First-principles data

r²SCAN run on Zr₂RuGe₂ in P4/mbm, No. 127, under uniaxial strain of +1% in the [110] direction finished: V/N = 17.6 Å3/atom
GGA-PBEsol run on Ti₃Cr₂ in I4/mmm, No. 139 finished: V/N = 14.1 Å3/atom
MS-PBEl run on SrNbPO₂ in P4/mmm, No. 123 finished: V/N = 16.9 Å3/atom
GGA-PBEsol run on Ni₃PdPt₄Pb₄ in Cm, No. 8 (remark: doubtful: it relaxed to a cell whose proportions differ from the given one's by over 8%) finished: V/N = 17.3 Å3/atom
r2SCAN+D3(BJ)-ATM run on C6H4BrNO in P21/c, at 2 GPa finished: V/N = 10.5 Å3/atom [experiment: C6H4BrNO (P21/c) at ambient pressure: volume 12.52 Å³/atom (290 K, diffraction)]
r²SCAN run on Ba₂SrY₃Ag₃Sn₃ in Imm2, No. 44, +2% (100) biaxial strain finished: V/N = 30.1 Å3/atom
MACE-MPA-0 (machine-learned potential) run on TaV₃Co₄Ge₄ in Cc, No. 9 finished: V/N = 13.3 Å3/atom
GGA-PBEsol run on HfTi₃O₈ in Cm, No. 8, -2% (100) biaxial strain finished: V/N = 11.9 Å3/atom
PET-OMat-S (machine-learned potential) run on HfTaGe in P4/nmm, No. 129, pressure: 7.5 GPa finished: V/N = 17.7 Å3/atom
r²SCAN run on NiCuAl₂ in Imm2, No. 44 finished: V/N = 12.7 Å3/atom
HSE06+D3(BJ) run on C₄H₁₀N₂O₄ in P2₁2₁2₁, No. 19, pressure: 2 GPa finished: V/N = 7.4 Å3/atom [experiment: C4H10N2O4 (P212121) at ambient pressure: volume 8.11 Å³/atom (diffraction)]
GGA-PBEsol run on Al₇P₄Sb₃ in R3, No. 146, -3% (112̄0) biaxial strain finished: V/N = 22.9 Å3/atom